DFT results

Q: What does HSE06 give for trigonal rubidium silver vanadium chloride Rb2AgVCl6 (P-3m1)?
A: The atomic volume is 29.6 Å^3/atom.

Experiment gives NaInSe2 (R-3m) a volume of 23.79 Å³/atom (diffraction).
Q: What does r2SCAN+rVV10 give for rhombohedral sodium indium selenide NaInSe2 (R-3m)?
A: The atomic volume is 23.7 Å^3/atom.

In the lab, TaO (Fm-3m) shows a volume of 10.81 Å³/atom (diffraction).
Q: What does PBEsol give for cubic tantalum oxide TaO (Pm-3m)?
A: The atomic volume is 12.3 Å^3/atom.

Task: estimate the r2SCAN result for tetragonal copper manganese selenide Cu4MnSe4 (I-42m).
Answer: atomic volume 19.4 Å^3/atom

Task: estimate the r2SCAN result for tetragonal intermetallic Ba3Sn2 (P4/mbm).
Answer: atomic volume 43.2 Å^3/atom

Task: estimate the r2SCAN result for Zn2PN3 (Cmc21).
Answer: atomic volume 10.4 Å^3/atom

Q: What does r2SCAN give for cubic ordered V3Ge0.5Si0.5 (Pm-3)?
A: The atomic volume is 13.0 Å^3/atom.

Task: estimate the PBEsol result for hexagonal intermetallic CaZn2 (P63/mmc).
Answer: atomic volume 19.0 Å^3/atom

In experiments on FeAl2O4 (Fd-3m), the volume is 9.69 Å³/atom (diffraction).
Task: estimate the r2SCAN+U result for orthorhombic iron aluminum oxide FeAl2O4 (Imma).
Answer: atomic volume 9.6 Å^3/atom

Q: What does r2SCAN+rVV10 give for cubic Mg6 O8 Si1 (Fm-3m)?
A: The atomic volume is 9.5 Å^3/atom.

Task: estimate the r2SCAN result for rhombohedral manganese cobalt gallium germanide Mn6Co6Ga3Ge (R3m).
Answer: atomic volume 12.1 Å^3/atom

Task: estimate the r2SCAN+rVV10 result for monoclinic Ca2 N8 Si5 (Cc).
Answer: atomic volume 11.9 Å^3/atom